Computed values

Y7CuI12 (R-3) was studied in HSE06 hybrid DFT, where its calculated energy gap equals 0.00 eV.

When KLaTiO4 (P4/nmm) is measured, the band gap is 4.09 eV (powder). Within HSE06 hybrid DFT, Ruddlesden–Popper KLaTiO4 is found to have a calculated energy gap of 4.14 eV.

In the lab, Bi4O7 (P-1) shows a band gap of 1.82 eV (powder, UV-vis diffuse reflectance). Bi4O7 (P-1) was studied in HSE06 hybrid DFT, where its calculated energy gap equals 2.18 eV.

Within HSE06+D3, Ag2HgSiSe4 (I-42m) is found to have a calculated energy gap of 1.03 eV.

Li16CuFe8B7O32 (C2) was studied in HSE06 hybrid DFT, where its calculated energy gap equals 2.08 eV.

Cs2HfO3 (Cmcm) was studied in HSE06 hybrid DFT, where its calculated energy gap equals 5.43 eV.

Measurements on InSbSe3 (Pnma) find a band gap of 0.92 eV (optical measurement). InSbSe3 (Pnma) was studied in DD-r2SCANH with spin-orbit coupling, where its calculated energy gap equals 1.62 eV.

Mn2GaSbO6 (R3) was studied in r2SCANh, where its calculated energy gap equals 2.54 eV.

Sb(BF4)F4 (Cmcm) was studied in G0W0 with spin-orbit coupling, where its calculated energy gap equals 10.08 eV.

Cs4U3Mo3O20 (P1) was studied in HSE06 hybrid DFT, where its calculated energy gap equals 4.23 eV.

Sr8RhPa3F44 (P1) was studied in r2SCAN meta-GGA, where its calculated energy gap equals 0.47 eV.

Ta5Al3C (P6_3/mcm) was studied in HSE06 hybrid DFT, where its calculated energy gap equals 0.00 eV.

Ag2O3 (silver sesquioxide) (Fdd2) was studied in HSE06 hybrid DFT, where its calculated energy gap equals 1.75 eV.

Within r2SCAN meta-GGA, DyPd7Au4 (P-1) (remark: 4f levels left out) is found to have a calculated energy gap of 0.00 eV.

Within DD-r2SCANH, SmY15O24 (C2) (remark: 4f levels left out) is found to have a calculated energy gap of 6.76 eV.

Within HSE06 hybrid DFT, ilmenite-type MgMnO3 is found to have a calculated energy gap of 4.24 eV.